With HSE06, we obtain for the point defect As_Sb (next to 2 Mo, 3 Sb and 1 V) in VMoSb4 (space group Cm, No. 8) (substituted fraction x = 1/24) a density of states within about 0.4 eV of the Fermi level of 0.313 states/eV per atom.
With HSE06, we obtain for Se substituting for As (site 4 of 5) in InGa4As5 (space group Cm) (1 in 15) a theoretical widest gap near the Fermi level of 0.849 eV and a theoretical gap between filled and empty levels of 0.000 eV. In the lab, Ga0.8In0.2As (alloy, F-43m) shows a band gap of 1.13 eV (film, 300 K, direct; epitaxial single crystal on (100) GaAs, n = 1e17-1e18 cm-3, electroreflectance).
With HSE06, we obtain for the point defect Re_Ge (site 2 of 2) in germanium nitride (space group P31c, No. 159) (substituted fraction x = 1/12) a theoretical widest gap near the Fermi level of 1.537 eV, a theoretical gap between filled and empty levels of 1.537 eV and a net spin moment of the cell of 1 μB.
Calculations on Ge2Si5C (space group P3m1, No. 156) with AM05 yield a density of states within about 0.4 eV of the Fermi level of 0.086 states/eV per atom.
Calculations on Zr4MnRh3 (space group P4/mmm, No. 123) with PBEsol yield a bulk modulus of 178 GPa.
With LDA+SOC, we obtain for a (110) surface slab of Ti2MoAl (thickness: approx. 14 Å) a density of states within about 0.2 eV of the Fermi level of 0.947 states/eV per atom.
With PBEsol, we obtain for Zr4CoPd (space group P4/mcc) an energy of formation of -0.40 eV/atom.
With r2SCAN, we obtain for the (010) face of Sc3As2 (space group Pnma, No. 62) (thickness t = 5.8 Å) a density of states within about 0.2 eV of the Fermi level of 1.062 states/eV per atom.
Calculations on Sn substituting for In in Sc3AuIn2 (space group P4/mmm) (1 in 8) with HSE06 (remark: doubtful: it includes the strain energy of another functional's geometry) yield a substitution energy of -0.18 eV.
With PET-MAD-S 1.6 (machine-learned potential), we obtain for SrLa4Ag5 (space group P4/mmm, No. 123) a bulk modulus of 46 GPa.
With r2SCAN, we obtain for the point defect Ge_Zn in hexagonal zinc telluride (space group P63mc, No. 186) (substituted fraction x = 1/18) a lattice constant a of 4.334 Å, a lattice constant c of 7.150 Å, a mean distance from the doped site to its 4 nearest neighbours of 2.862 Å and a change in volume per atom of 1.706 %.
With MN12-L, we obtain for LaMnAl3 (space group Pm-3m) a density of states within about 0.4 eV of the Fermi level of 0.309 states/eV per atom.
Calculations on ikunolite (Bi4S3) with rVV10 yield a density of states within about 0.4 eV of the Fermi level of 0.217 states/eV per atom.
Calculations on Sc6BiSe3 (space group P21/m, No. 11) with r2SCAN yield a density of states within about 0.4 eV of the Fermi level of 0.666 states/eV per atom.
With HSE06, we obtain for the (001) face of Sr2Sc2O5 (space group C2/m, No. 12) (thickness t = 11.1 Å) a theoretical smallest direct gap of 4.634 eV.
With HSEsol, we obtain for the point defect Au_Rh in Nb6MnRh (space group Pm-3, No. 200) (substituted fraction x = 1/4) a density of states within about 0.4 eV of the Fermi level of 0.581 states/eV per atom.
With r2SCAN, we obtain for the neutral point defect V_Se (next to 4 Zn) in Be2CdZn2Se5 (space group R3m, No. 160) (relative to the pure elements, supercell of 40 atoms) a defect formation energy of 3.95 eV.
Calculations on the (010) face of V3Mo2Ru (space group Cmmm, No. 65) (thickness t = 19.2 Å) with HSE06 yield a work function of 4.55 eV.
Calculations on the neutral point defect V_Pd (site 3 of 3) in Y2Pd4GaSn3 (space group P-4m2, No. 115) (simulation box of 30 atoms) with HISS yield a density of states within about 0.4 eV of the Fermi level of 0.412 states/eV per atom.
Calculations on Bi4S5Se (space group C2/m) with PET-OMat-S+D3(BJ) (machine-learned potential) yield an energy of formation of -0.37 eV/atom.
With PBEsol, we obtain for Ti5Si3 (space group P63/mcm) a lattice constant a of 7.402 Å and a lattice constant c of 5.071 Å. In experiments on Ti5Si3 (P63/mcm), a = 7.46, c = 5.152 Å (X-ray and neutron diffraction).
With r²SCAN+rVV10, we obtain for Hf3Te2 (space group I4/mmm, No. 139) a volume of 24.8 Å³/atom.
Calculations on a neutral Fe vacancy in RbFe2Te3 (space group Cmcm) (24-atom cell) with PBEsol yield a mean outward shift of the defect site's first shell of neighbours of -0.037 Å and a largest shift of a host atom of 0.166 Å.
With PET-OMat-S (machine-learned potential), we obtain for the neutral point defect V_Pd (site 3 of 4) in Hf2MnPd9 (space group P4/mmm, No. 123) (relative to the pure elements, supercell of 24 atoms) a defect formation energy of 2.10 eV.
With PBEsol, we obtain for a (100) surface slab of Ni5Ge (~11 Å thick, outermost Ni replaced by Pt) a work function of 5.31 eV.
Calculations on the neutral point defect V_Cu (next to 3 As) in Ca2Cu2AsSb (space group P-6m2, No. 187) (simulation box of 24 atoms) with HSE06 yield a density of states within about 0.4 eV of the Fermi level of 0.119 states/eV per atom.
Calculations on the (11-20) face of MgY2CoO6 (space group R-3, No. 148) (thickness t = 10.8 Å) with PBEsol yield a density of states within about 0.2 eV of the Fermi level of 0.482 states/eV per atom, a spin polarisation near the Fermi level of -94.13 % and a largest spin moment on one atom of 1.901 μB.
Calculations on the (001) face of Mg6Sn5Bi (space group Immm, No. 71) (thickness t = 21.7 Å) with PBEsol yield a work function of 3.86 eV.
With HSE06, we obtain for the point defect Pb_Sn (site 1 of 2) in SnSiGe2 (space group Pmc21, No. 26) (substituted fraction x = 1/8) a substitution energy of 0.58 eV.
Calculations on the (001) face of Au8Sn (space group I4/mmm, No. 139) (thickness t = 8.2 Å) with r2SCAN (remark: doubtful) yield a density of states within about 0.2 eV of the Fermi level of 0.245 states/eV per atom.
Calculations on the (11-20) surface of Nb4B2SnS (space group P-6m2) (4.9 Å film) with r2SCAN yield a density of states within about 0.2 eV of the Fermi level of 0.445 states/eV per atom.
With HSE06, we obtain for KLiCd3O4 (space group Cm, No. 8) a lattice constant a of 11.85 Å, a lattice constant b of 3.615 Å and a lattice constant c of 8.636 Å.